Calculated properties

| compound | space group | case | theory | volume [Å³ per atom] | lab value |
|---|---|---|---|---|---|
| thortveitite-type Mg2As2O7 | C2/m | -1.5% biaxial strain in the (010) plane | GGA-PBE | 12.1 | unstrained Mg2As2O7 (C2/m): volume = 11.77 Å³/atom (diffraction) |